Computed values

MACE-MPA-0 (machine-learned potential) run on Ba2FeTeO6 (I4/mmm) finished: volume per atom = 14.6 Å³ per atom
PET-MAD-S 1.6 (machine-learned potential) run on ordered Zr0.5Ti0.5N (P-6m2), (0001) biaxial strain, ε = +1.5% finished: volume per atom = 11.1 Å³ per atom
PET-OMAD-S (machine-learned potential) run on Ni3Sb (Pmmn), +1% uniaxial strain parallel to [001] finished: volume per atom = 12.5 Å³ per atom; vs experiment: unstrained Ni3Sb (Pmmn): volume 13.02 Å³/atom (diffraction)
DFT (LDA) run on tellurium (Te) (P3121) finished: volume per atom = 31.0 Å³ per atom; vs experiment: volume 33.99 Å³/atom (diffraction)
r²SCAN+D3(BJ) run on SnSbCl (P3m1), at 4 gigapascals finished: volume per atom = 27.4 Å³ per atom
PET-OMAD-S (machine-learned potential) run on CdSbSnCl (Pmmn) finished: volume per atom = 26.0 Å³ per atom
GFN1-xTB (tight binding) run on ordered Sn0.25Si0.25Ge0.5 (Pmm2), at 2 gigapascals finished: volume per atom = 24.9 Å³ per atom
PET-OMAD-S (machine-learned potential) run on carbon dioxide (CO2) (C2/c) finished: volume per atom = 7.7 Å³ per atom; vs experiment: CO2 (Pa-3): volume 14.82 Å³/atom (150 K, diffraction)
DFT-PBEsol run on beta-Si3N4 (P63/m) finished: volume per atom = 10.6 Å³ per atom; vs experiment: volume 10.40 Å³/atom (295 K, diffraction)
DFT-PBEsol run on ordered In0.25Ga0.75N (P3m1) finished: volume per atom = 12.4 Å³ per atom
DFT-PBEsol run on HfO2 (P42/nmc) finished: volume per atom = 10.9 Å³ per atom; vs experiment: HfO2 (P21/c): volume 11.53 Å³/atom (diffraction)
DFT-PBE run on CaMgOS (R3m) finished: volume per atom = 16.2 Å³ per atom
PET-MAD-S 1.6 (machine-learned potential) run on TaW6 (I4/mmm), (001) biaxial strain, ε = +0.75% finished: volume per atom = 16.3 Å³ per atom
DFT-PBE run on A-type praseodymium sesquioxide, -3% uniaxial strain parallel to [1-100] finished: volume per atom = 15.3 Å³ per atom; vs experiment: unstrained Pr2O3 (P321): volume 15.40 Å³/atom (diffraction)
DFT-PBE run on hexagonal WC (P-6m2) finished: volume per atom = 10.6 Å³ per atom; vs experiment: volume 10.38 Å³/atom (diffraction)
DFT-PBE run on Cd2Sn (P63/mmc), at 6 GPa finished: volume per atom = 22.6 Å³ per atom